Simulation summary

When ScPdZnF7 (P-1) is calculated with r²SCAN, the density ρ is 4.44 g/cm³, the energy above the convex hull of competing phases is 19 meV/atom and the energy of cohesion is 4.46 eV/atom.

We ran r2SCAN+rVV10 on AuCoCuSe3 (P21/c) and found that its E_f is -0.21 eV/atom.

In the lab, Sb2Se3 (Pnma) shows a cohesive energy of 2.82 eV per atom (heats of formation). In the lab, Sb2Se3 (orthorhombic, Pnma) shows a density of 5.81 g/cm³. When Sb2Se3 (P-1) (no spin) is calculated with r2SCAN+rVV10, the density ρ is 5.08 g/cm³ and the energy of cohesion is 2.97 eV/atom.

We ran GGA-PBEsol on VTiAs2 (P21/m) and found that its atomic volume is 15.9 Å³/atom.

In experiments on Bi2Se3 (R-3m), the formation enthalpy is -139.95 kJ/mol. When Bi2Se3 (P63/m) is calculated with r2SCAN+rVV10, the E_f is -0.39 eV/atom.

We ran r²SCAN on ZnMnCaP2 (P21/c) and found that its E_f is -0.92 eV/atom.

When Ag3PdGaO4 (C2/m) is calculated with r²SCAN, the net spin moment is 0.00 μ_B/atom.

When Cr2V2C3 (R-3m) is calculated with r²SCAN, the bulk modulus is 222 GPa.

We ran r²SCAN on TaAlO4 (C2/m) and found that its E_f is -3.21 eV/atom.

We ran rev-vdW-DF2 on PdSiS3 (Pbam) and found that its density ρ is 3.63 g/cm³ and its energy above the convex hull of competing phases is 15 meV/atom.

When CaF2 (Fm-3m) is measured, the volume is 13.59 Å³/atom (298 K, diffraction). When CaF2 (P6/mmm) is calculated with r²SCAN, the atomic volume is 14.9 Å³/atom.

When Co5Fe3 (P4/mmm) is calculated with r2SCAN with spin-orbit coupling in second variation, the orbital magnetic moment of the most magnetic atom (r2SCAN) is 0.051 Bohr magnetons.